Calculated properties

CoNiGaGe2 in P3m1, No. 156 | DFT-PBEsol | net magnetic moment 0.00 μB/atom
Ga2Ta3W3N9 in P31m, No. 157 | DFT-r2SCAN | density 10.00 g/cm³ | energy above competing phases 223 meV/atom | cohesive energy 6.32 eV/atom | states at Fermi level 0.17 per eV per atom
LaSc(BO3)2 in R-3, (01-12) surface, against: SiC | DFT-r2SCAN | semilocal ionisation energy 7.81 eV | semilocal electron affinity 2.57 eV
gadolinium zirconate in Ama2, No. 40 | DFT-HSE06 | calculated least direct gap 5.32 eV
NiGe2O6 in Pnnm, No. 58 | DFT-r2SCAN | volume 9.1 Å³/atom
ZnBe4S5 in Cmc21, No. 36 | DFT-r2SCAN (remark: no self-trapped carrier was found) | hole self-trapping energy 0.00 eV
Sc3PtIn2 in P-3m1, (10-11) surface | DFT-r2SCAN | work function 3.63 eV
Pb4Hf9N6 in R-3m | DFT-r2SCAN | net magnetic moment 0.00 μB/atom
Y3HfN4 in R-3m, No. 166 | DFT-r2SCAN | formation energy -1.97 eV/atom
Gd8Ta7ReO32 in C2, No. 5 | DFT-r2SCAN | formation energy -3.39 eV/atom
LuHf2Pt3Sn2Bi in Cmc21, No. 36, (100) slab | DFT-r2SCAN | work function 3.82 eV
Mg2Ni2Ta2O9 in Pbcn, No. 60, (101) slab | r2SCAN+U | surface energy 1.47 J/m2
lithium hexafluorostannate in P-31m, No. 162, (10-10) slab, against: Si | HSE06, as a correction to r2SCAN+rVV10 | ionisation energy by HSE06 10.57 eV | electron affinity by HSE06 2.72 eV
Cs8Fe8SnSi15O48 in P1, neutral O vacancy, O-rich | r2SCAN+U | formation energy 2.78 eV
CoMoTeO6 in P21212 | r2SCAN+U+rVV10 | volume 12.8 Å³/atom; vs observed: volume = 13.10 Å³/atom (diffraction)
Sn2AsTe in P2/m, No. 10 | r2SCAN+rVV10 | density 6.37 g/cm³ | energy above competing phases 64 meV/atom | cohesive energy 3.25 eV/atom | states at Fermi level 0.34 per eV per atom
Mn2Co8Pt10B in R-3m, No. 166 | DFT-r2SCAN | shear modulus 79 GPa | Young's modulus 210 GPa
Fe5Sn7 in I4mm, (101) surface | DFT-r2SCAN | adsorption energy of F by r2SCAN -1.38 eV
Cu2PtGa in P4/mmm, (110) surface | r2SCAN+rVV10 | work function 4.97 eV
LiAg24Ca7F48 in Cm | DFT-r2SCAN | density 5.02 g/cm³ | energy above competing phases 67 meV/atom | cohesive energy 3.61 eV/atom
CaZnS2 in Pna21, No. 33 | DFT-r2SCAN | shear modulus 32 GPa | Young's modulus 79 GPa
LiCaSb in Pnma, No. 62 | r2SCAN+rVV10 | formation energy -1.11 eV/atom
Y4O3(O2)3 in C2/m, No. 12 | r2SCAN+rVV10 | density 4.87 g/cm³ | cohesive energy 6.24 eV/atom
Cu2SiSe3 in Cc, No. 9 | r2SCAN+rVV10 | volume 20.4 Å³/atom
RbYSe2 in P63/mmc, No. 194, spin-unpolarized | DFT-r2SCAN | volume 30.7 Å³/atom
Zr16N17 in R-3m, No. 166 | DFT-r2SCAN | volume 12.2 Å³/atom
K2NbSe2 in R3m, No. 160 | r2SCAN+rVV10 | formation energy -0.88 eV/atom
aluminium vanadate in P-1, No. 2 | DFT-r2SCAN | density 3.33 g/cm³ | energy above competing phases -35 meV/atom | cohesive energy 6.13 eV/atom
Tl2InAlP4 in I-4, No. 82 | r2SCAN+rVV10 | formation energy -0.18 eV/atom
UHf3C4 in Cmmm | DFT-r2SCAN | largest atomic moment 0.44 μB | magnetisation 0.00 T | size of the spin polarisation at Fermi level 0.00 % | lead of parallel spins over the best other order -6 meV per magnetic atom
Li3TaPd3S4 in P-43m | HSE06 with spin-orbit coupling | excess of the least direct gap over the band gap by HSE06 with spin-orbit coupling 0.13 eV | narrowing of HSE06's band gap by spin-orbit coupling 0.09 eV
Sc37Si30S7 in Amm2, No. 38 | DFT-r2SCAN (remark: the magnetic order is undecided) | net magnetic moment 0.01 μB/atom